Simulation summary

Within BLYP, Pb3HfTi2O9 (Cmmm, #65) is found to have a cell volume per atom of 13.7 A^3/atom. Within r2SCAN meta-GGA, Na4RuPtSb4 (C2/m) (+1.5% uniaxial strain along [010]) is found to have a cell volume per atom of 25.5 A^3/atom. ordered Hf0.5Ti0.5N (P4/nmm, #129) was studied in r2SCAN meta-GGA, where its cell volume per atom equals 10.7 A^3/atom. Within DFT (PBE), Co2Ni11In9 (C2/m, #12) is found to have a cell volume per atom of 14.9 A^3/atom. In experiments on W (Im-3m), the volume is 15.85 Å³/atom (298 K, diffraction). wolfram (Im-3m, #229) was studied in GFN1-xTB (tight binding), where its cell volume per atom equals 17.1 A^3/atom. Within DFT (PBEsol), ScAl2GaO6 (R3, #146) is found to have a cell volume per atom of 9.6 A^3/atom. MgSnSTe (P4/mmm, #123) (at 1 GPa) was studied in DFT (PBE), where its cell volume per atom equals 25.6 A^3/atom. BiAlH6 (Fm-3m) was studied in DFT (PBEsol), where its cell volume per atom equals 14.2 A^3/atom. wurtzite MgSe (P63mc) was studied in LAK, where its cell volume per atom equals 26.6 A^3/atom. Within r2SCAN meta-GGA, PbSi4CGe4 (R3m, #160) is found to have a cell volume per atom of 20.7 A^3/atom. Measurements on TiB2 (P6/mmm) at ambient pressure find a volume of 8.59 Å³/atom (diffraction). Within DFT (PBEsol), AlB2-type titanium diboride (at 16 GPa) is found to have a cell volume per atom of 7.9 A^3/atom. B2 titanium monoaluminide (Pm-3m, #221) was studied in DFT (PBE), where its cell volume per atom equals 16.2 A^3/atom.